DFT results

We ran GW (G₀W₀@PBEsol) on AlNbF8 in Amm2 and found that its calculated band gap is 9.7 eV.
We ran DFT (PBEsol) on CaMnRuSi2 in I-4m2 (parallel magnetic moments) and found that its volume is 16 Å³/atom.
When Zn3GaFeO6 in R3m is calculated with DFT-LDA, the magnetic moment is 0.2 μB/atom.
We ran HSE06 hybrid DFT on Cs3RbIr2Cl2Br10 in Pmm2 (under an applied pressure of 2 GPa) (remark: doubtful: the run may have ended in a false, metastable or unconverged electronic or spin state) and found that its largest spin moment on one atom is 0.714 μB.
When ordered BaSi0.25Ge0.75 in Cm (uniaxially strained by +0.8% along [010]) is calculated with MACE-MPA-0 (machine-learned potential), the volume is 33 Å³/atom.
We ran DFT (PBEsol) on ordered Ta0.75Nb0.25Ru in I4/mmm (uniaxially strained by +1.6% along [110]) and found that its volume is 16 Å³/atom.
When In2SnSe in Amm2 is calculated with MACE-MPA-0 (machine-learned potential), the volume is 35 Å³/atom.
When r-BN in R3m (+1.5% shear strain between [1-100] and [11-20]) is calculated with GFN1-xTB (tight binding), the calculated smallest direct gap is 4.036 eV. In experiments on BN (hexagonal (h-BN), P63/mmc), the smallest direct gap is 6.45 eV (film, doped, 300 K, photocurrent excitation spectroscopy).